In the lab, WB2 (P63/mmc) shows a volume of 8.91 Å³/atom (diffraction). With HSE06+D3, we obtain for hP12-tungsten diboride (No. 194) an atomic volume of 8.8 Å³/atom.
Measurements on CaNb2O6 (Pbcn) find a = 14.981, b = 5.749, c = 5.224 Å (powder, X-ray diffraction, on the paper's own axes). With r²SCAN0, we obtain for CaNb2O6 (Pbcn) a cell parameter a of 14.937 angstrom, a lattice constant b of 5.746 angstrom and a length of lattice vector c of 5.189 angstrom.
Calculations on WCl4 (tungsten tetrachloride) (No. 12) with optB86b-vdW yield a μ_spin(W) of 0.00 Bohr magnetons.
Measurements on Rb(H2SeO3)(HSeO3) (P212121) find a volume of 13.74 Å³/atom (diffraction). With B3LYP, we obtain for Rb(H2SeO3)(HSeO3) (No. 19) an atomic volume of 15.4 Å³/atom.
Experiment gives NaIO4 (I41/a) a formation enthalpy of -0.74153 eV/atom (298 K). With revPBE+D3, we obtain for scheelite-type sodium periodate (No. 88) a ΔEf of -0.63 eV atom⁻¹.
In the lab, PbF2 (Fm-3m) shows a static permittivity of 29.3 (cubic). Calculations on β-lead(II) fluoride with r²SCAN+D3 yield a low-frequency dielectric constant of 28.4.
With PBE+D3, we obtain for LiMnPO4 (Pnma) (remark: D3 may have made this false) a ΔEf of -2.17 eV atom⁻¹.
Experimentally, Na2Ti6O13 (C2/m) has a band gap of 3.5 eV (powder). Calculations on Na2Ti6O13 (sodium hexatitanate) (No. 12) with MS2 yield a calculated band gap Eg of 3.41 eV.
In the lab, AlI3 (P21/c) shows a volume of 41.17 Å³/atom (diffraction). With r²SCAN+D3, we obtain for AlI3 (aluminium iodide) (No. 14) an atomic volume of 41.9 Å³/atom.
Calculations on delafossite CuInO2 (R-3m) with HSE06 yield a calculated band gap Eg of 1.71 eV.
Calculations on tetragonal CsAuBr3 perovskite (No. 139) with revTPSS yield a ΔEf of -0.89 eV atom⁻¹.
Experimentally, TbInO3 (P63cm) has a = 6.309, c = 12.307 Å (273 K, diffraction). With optB88-vdW, we obtain for TbInO3 (P63cm) a cell parameter a of 6.347 angstrom and a length of lattice vector c of 12.358 angstrom.
Measurements on ZnGeP2 (I-42d) find a volume of 20.05 Å³/atom (diffraction). With BEEF-vdW, we obtain for chalcopyrite ZGP (No. 122) an atomic volume of 20.7 Å³/atom.
Experiment gives CaZrO3 (Pnma) a formation enthalpy of -1766.9 kJ/mol (298 K). Calculations on cubic calcium zirconium oxide (No. 221) with r²SCAN yield a ΔEf of -3.41 eV atom⁻¹.
Experiment gives PbVO2(SeO3)F (Pbca) a volume of 14.46 Å³/atom (293 K, diffraction). With r²SCAN+rVV10, we obtain for PbVO2(SeO3)F (No. 61) an atomic volume of 14.1 Å³/atom.
With r²SCAN+rVV10, we obtain for Pb2(VO)3(SeO3)5 (No. 62) an atomization energy per atom of 4.60 eV atom⁻¹.
With HSEsol, we obtain for Ba2GdNbO6 (I4/m) a calculated Eg^dir of 4.61 eV.
When ZnGa2Se4 (I-4) is measured, the band gap is 2.2 eV (defect chalcopyrite, 298 K, approximate). With HSEsol, we obtain for defect chalcopyrite zinc gallium selenide (No. 82) a calculated band gap Eg of 2.51 eV.
With vdW-DF2, we obtain for Tl2CdSnSe4 (No. 121) an atomic volume of 32.8 Å³/atom.
As measured, LiBr (Fm-3m) has a zone-centre TO phonon of 170.9 cm⁻¹ (300 K). With PBEsol, we obtain for rocksalt lithium bromide (No. 225) an ωTO(Γ) of 179 cm-1.
With vdW-DF-cx, we obtain for La2O2Te (I4/mmm) a ΔEf of -3.11 eV atom⁻¹.
Calculations on calcite-type ferrous carbonate with HSE06 yield a calculated Eg^dir of 3.80 eV.
As measured, TiB2 (P6/mmm) has a bulk modulus of 244 GPa. Calculations on AlB2-type titanium diboride with r²SCAN, Reuss's bound at 300 K yield an incompressibility of 248 GPa.
Measurements on Na2O (Fm-3m) find a volume of 14.25 Å³/atom (diffraction). Calculations on Na2O (Fm-3m) with PBEsol yield an atomic volume of 14.1 Å³/atom.
Experiment gives AsI3 (R-3) a = 7.248, c = 21.548 Å (rhombohedral). Calculations on AsI3 (arsenic(III) iodide) (No. 148) with PBE0 yield a cell parameter a of 7.570 angstrom and a length of lattice vector c of 23.395 angstrom.
Experimentally, Cd3As2 (I41/acd) has a = 12.653, c = 25.458 Å (centered tetragonal, single crystal, X-ray diffraction). Calculations on Cd3As2 (I41/acd) with vdW-DF2 yield a cell parameter a of 13.419 angstrom and a length of lattice vector c of 26.876 angstrom.
Calculations on delta-MoN (P63mc) with rVV10 yield a μ_spin(Mo) of 0.00 Bohr magnetons.
With PBE0, we obtain for β-PbO2 (P42/mnm) a calculated Eg^dir of 0.99 eV.
Calculations on SnP2S6 (R3) with r²SCAN+D4 yield an atomic volume of 22.8 Å³/atom.
In experiments on GdC2 (I4/mmm), the formation enthalpy is -25 kcal/mol (298 K). Calculations on GdC2 (I4/mmm) with r²SCAN yield a ΔEf of -0.31 eV atom⁻¹.
Experiment gives BaGa2Ge2O8 (P21/c) a static permittivity of 7 (P21/a, ceramic, at ~13 GHz, 98% dense). With HSEsol, we obtain for BaGa2Ge2O8 (P21/c) a low-frequency dielectric constant of 7.1.
Calculations on ReB4 (rhenium tetraboride) (No. 194) with PBEsol yield an elastic stiffness c33 of 1042 GPa, an elastic stiffness c44 of 189 GPa and an elastic stiffness c66 of 226 GPa.